## HfZr3O [No. 221]
r2SCAN results
volume: 18.6 Å³/atom

## ThSnO4 [No. 13]
HSE06+D3 results
volume: 13.3 Å³/atom

## CsKSiAs2 [C2/m]
r²SCAN+rVV10 results
volume: 32.1 Å³/atom

## Cs12Ag5BiAuTa5Te22Se2 [No. 5]
r²SCAN+rVV10 results
volume: 39.8 Å³/atom

## TiV4HgCd2 [P4/nmm]
r2SCAN results
volume: 17.2 Å³/atom

## LiPd2Al4 [R-3m]
r2SCAN results
volume: 15.3 Å³/atom

## KAgPaAsSe2 [No. 63]
r2SCAN results
volume: 27.4 Å³/atom

## Sr7Ru2O12 [No. 55]
r2SCAN results
volume: 14.9 Å³/atom

## Hf5Si4 [No. 62]
r2SCAN results
volume: 17.7 Å³/atom

## InIrTeS3 [No. 156]
r²SCAN+rVV10 results
volume: 22.8 Å³/atom

## bismuth scandium oxide (BiScO3) [No. 87]
r2SCAN results
volume: 15.5 Å³/atom
expt.: BiScO3 (C2): volume = 13.73 Å³/atom (diffraction)

## Ni5PtZn2 [No. 115]
r2SCAN results
volume: 11.8 Å³/atom

## Zr3Re2OsSi2B [Amm2]
r2SCAN results
volume: 15.1 Å³/atom

## B1 strontium monotelluride
r²SCAN+rVV10 results
volume: 37.0 Å³/atom

## CsH2S3 [No. 1]
r²SCAN+rVV10 results
volume: 25.5 Å³/atom

## vanadium difluoride (VF2) [No. 164]
r²SCAN+U+rVV10 results
volume: 12.2 Å³/atom
expt.: VF2 (P42/mnm): volume = 12.44 Å³/atom (diffraction)

## yttrium tetraboride (YB4) [No. 127]
r2SCAN results
volume: 10.1 Å³/atom
expt.: volume = 10.16 Å³/atom (diffraction)

## Ti4GaGe3Sb3Te [No. 115]
r2SCAN results
volume: 19.0 Å³/atom

## Mg32V7MoO40 [No. 10]
r²SCAN+U results
volume: 9.6 Å³/atom

## Cu5C3N [P3m1]
r²SCAN+rVV10 results
volume: 8.9 Å³/atom

## Na2RuO3 [No. 15]
r2SCAN results
volume: 11.1 Å³/atom
expt.: volume = 11.30 Å³/atom (diffraction)

## Ba3Tb2O6 [No. 136]
r2SCAN results
volume: 18.9 Å³/atom

## Y19Hf2N23 [No. 123]
r2SCAN results
volume: 14.6 Å³/atom

## BaMg3Ga2Ge2O10Cl2 [No. 2]
HSE06 results
volume: 14.1 Å³/atom